Simulation summary

| formula | space group | system | measured | method | result |
|---|---|---|---|---|---|
| W2CuGa | Pmmm | - | - | optPBE-vdW | lowest q = 0 optical phonon frequency ν_opt (minus sign if imaginary) -52.98 1/cm |
| Y6In2O | Fm-3m | - | - | DFT-r2SCAN | lattice parameter a 9.688 Å; crystal density 5.691 g/cm3; mean distance to the closest neighbouring atom 2.618 Å |
| YGaAl3N5 | Imm2 | +0.5% biaxial strain in the (100) plane | - | DFT-r2SCAN | calculated E_g (direct) 2.573 eV |
| Ti2Sn | P63/mmc | - | volume 17.81 Å³/atom (diffraction) | DFT (LDA) | cell volume per atom 17.1 Å3/atom |
| trigonal BaSr2MgSi2O8 | P-3m1, no. 164 | - | - | DFT-PBEsol | E_form -3.08 eV/atom |
| tetragonal TaIr2Cu | I4/mmm, no. 139 | -0.8% biaxial strain in the (001) plane | - | DFT-r2SCAN | cell volume per atom 14.4 Å3/atom |
| TaMnTe4 | P2/m | - | - | r2SCAN+rVV10 | magnetic moment 0.66 Bohr magnetons per atom |
| trigonal Zr2Sn3S10 | P-3m1, no. 164 | - | - | DFT (LDA) | directional harmonic mean hole mass ⟨1/m_h*⟩⁻¹ 0.928 m₀ |
| tetragonal Ta3V3N4 | P4mm, no. 99 | - | - | PET-OMat-S (machine-learned potential) | cell volume per atom 11.1 Å3/atom |
| TaVW2 | P2/m | - | - | SevenNet-0 (machine-learned potential) | cell volume per atom 16.1 Å3/atom |
| cubic Co2GaGe | Fm-3m, no. 225 | - | - | PET-OMat-S (machine-learned potential) | E_form -0.16 eV/atom |
| ScTi5Ru2Al4 | I4mm | - | - | DFT-r2SCAN | density of states N(E) averaged over approximately E_F ± 0.4 eV 0.800 states/eV per atom; highest zone-center phonon frequency of the computed cell 351.4 1/cm; alloy formation enthalpy from the P4/mmm parent compounds Sc3RuAl2 and Ti3RuAl2 18.12 meV/atom |